- Yb3Ni2Si2 (space group R-3m, rhombohedral): r2SCAN average volume per atom 21.6 Å³ per atom
- Lu5Pt2In4 (space group Pbam, orthorhombic): r2SCAN average volume per atom 22.9 Å³ per atom
- Ba2Pt9Ag2Hg6 (space group R-3m, rhombohedral), spin-paired calculation: r2SCAN average volume per atom 20.0 Å³ per atom
- Sr2HfS4 (space group I4/mmm, tetragonal): r2SCAN+rVV10 average volume per atom 25.6 Å³ per atom
- ordered Cs0.6K0.4Au (space group R-3m, rhombohedral): r2SCAN average volume per atom 35.9 Å³ per atom
- Au2O3 (space group Fdd2): r2SCAN+rVV10 average volume per atom 13.0 Å³ per atom [measured: volume = 12.95 Å³/atom (diffraction)]
- Lu2TiO5 (space group Pnma, orthorhombic): r2SCAN average volume per atom 12.8 Å³ per atom
- Rb2Li2PtSe3 (space group Immm, orthorhombic): vdW-DF-cx average volume per atom 26.2 Å³ per atom
- MgS2O7 (space group P21, monoclinic): PBE average volume per atom 14.2 Å³ per atom
- Nb4N5 (space group I4/m, tetragonal): r2SCAN average volume per atom 11.2 Å³ per atom [measured: volume = 11.28 Å³/atom (diffraction)]
- AgGaSi2As4 (space group I-4, tetragonal): r2SCAN+rVV10 average volume per atom 22.1 Å³ per atom
- IrTe2I (space group P21/c, monoclinic): r2SCAN+rVV10 average volume per atom 28.3 Å³ per atom